DFT results

Calculations on a 2D slab of CrBi2S2Te2 (biaxial in-plane strain ε = +4.5%) with DFT (PBE) (remark: doubtful) yield a work function of 4.33 eV.

Calculations on RuPtInSb [Cm] with SevenNet-l3i5 (machine-learned potential) yield a formation energy of -0.24 eV/atom.

Calculations on LuScO3 [P3m1] with HSEsol yield a calculated band gap of 5.31 eV.

With LDA+SOC, we obtain for Na3In [Fm-3m] (on the lattice of Na3Hg) a density of states within about 0.2 eV of the Fermi level of 0.561 states/eV per atom and a mean Fermi velocity of 6.303 10⁵ m/s.

With DFT (PBEsol), we obtain for PbRu3O8 [C2/m] a calculated band gap of 0.00 eV.

Experimentally, unstrained AgCl (Fm-3m) has a smallest direct gap of 5.15 eV. Calculations on rock salt silver chloride [Fm-3m] (+3% (110) biaxial strain) with DFT (PBE) yield a calculated smallest direct gap of 2.771 eV.

With PBE0@PBE, we obtain for CdZn2SeTe2 [Cm] a calculated band gap of 2.19 eV.

With EAM (force field), we obtain for ZrWMo [Imma] (+1% (001) biaxial strain) a volume of 18.6 Å³/atom.

Calculations on barium aluminum niobate [Fm-3m] with DFT (PBEsol) (remark: doubtful) yield an electron effective mass of 0.96 m_e.

In experiments on MgTe (P63mc), the volume is 32.42 Å³/atom (diffraction). Calculations on MgTe [Fm-3m] with PET-OMAD-S+D3(BJ) (machine-learned potential) yield a volume of 24.5 Å³/atom.

Calculations on Sr3FeSi5O14 [P1] with DFT (r2SCAN) yield a largest spin moment on one atom of 3.660 μB.

With EAM (force field), we obtain for FePd2Ni3 [P4mm] a volume of 12.5 Å³/atom.